Computed values

MVS predicts that ordered NaBeAs0.25P0.75 in I4mm (at p = 9 GPa) has a calculated minimum direct energy gap of 2.268 eV. HSE06+D3(BJ) gives orthorhombic silicon disulfide ([100]–[010] shear strain: +3.6%) a calculated minimum direct energy gap of 4.266 eV. HSE12s+SOC gives SrCu2Te2 in I4/mmm (uniaxial [100] strain of +1.2%) a calculated minimum direct energy gap of 1.288 eV, a strain energy per atom of 0.936 meV/atom and a uniaxial tensile stress (negative in compression) of 1.000 GPa. HSE gives KNaMg2Si4O10F2 in C2/m a calculated minimum direct energy gap of 7.175 eV. HSE predicts that ordered In0.2Ga0.8P0.6Sb0.4 in R3m ((0001)-plane biaxial strain: -1.5%) has a calculated minimum direct energy gap of 0.207 eV, a strain energy per atom of 5.337 meV/atom and a ⟨σ_∥⟩ (tension positive) of -2.361 GPa. r²SCAN gives potassium phosphide in P6_3/mmc a calculated minimum direct energy gap of 0.705 eV. GW (G₀W₀@r2SCAN) gives Cs2Cd2SSe2 in C2/m ((100)-plane biaxial strain: -1%) a calculated minimum direct energy gap of 2.683 eV. HSE gives ordered Mg0.5Zn0.5O in Pmmn ((100)-plane biaxial strain: +1%) a calculated minimum direct energy gap of 4.577 eV. Experiment gives Mg0.5Zn0.5O (alloy, P63mc) a band gap of 4.5 eV (film). r²SCAN predicts that ordered Hg0.5Zn0.5Te in I-42d (at p = 3 GPa) has a calculated minimum direct energy gap of 0.756 eV. HSE gives SrLi2S2 in P-3m1 a calculated minimum direct energy gap of 4.855 eV. GGA-PBEsol gives Mg2SnPbS2Se2 in Cm (-1% uniaxial strain along [001]) a calculated minimum direct energy gap of 1.177 eV. HSE predicts that ordered Mg0.25Cd0.25Zn0.5Te in P-42m has a calculated minimum direct energy gap of 2.159 eV.